Calculated properties

Al2BP3 [No. 119], -1% uniaxial strain parallel to [100]; r2SCAN; conduction-band effective mass 0.34 mₑ
B2AsSb [No. 160]; MACE-MPA-0 (machine-learned potential); average volume per atom 16.2 Å³/atom
AlBN2 [P-4m2], +3% shear strain between [001] and [100]; TPSS; conduction-band effective mass 0.41 mₑ
rock-salt BaSe [Fm-3m], at 2 GPa; PW91; average volume per atom 34.9 Å³/atom; vs observed: BaSe (Fm-3m) at ambient pressure: volume 35.94 Å³/atom (diffraction)
HfOS [No. 198]; LDA; average volume per atom 14.6 Å³/atom
MoPt [Pmma], +2.25% biaxial strain in the (010) plane; MEAM (force field); average volume per atom 15.2 Å³/atom
B1 MgSe, 4.5 GPa; r2SCAN; average volume per atom 19.2 Å³/atom
PbGe3O8 [No. 71]; RPBE; theoretical band gap 0.38 eV
Al3Pt2 [No. 164]; LDA; density of states N(E) averaged over approximately EF ± 0.2 eV 0.172 states/eV per atom
PdAg [P4/mmm], on the lattice of PdZn; r2SCAN; Fermi-surface average of vF 6.278 10⁵ m/s
Ba2ClF3 [No. 224]; PET-OMAD-S (machine-learned potential) (remark: doubtful: the cell and its end members may not have kept one structure); mixing enthalpy with respect to Fm-3m BaF2 and Fm-3m BaCl2 172.7 meV/atom
hafnon (HfSiO4); LDA; average volume per atom 10.4 Å³/atom; vs observed: volume 10.73 Å³/atom (diffraction)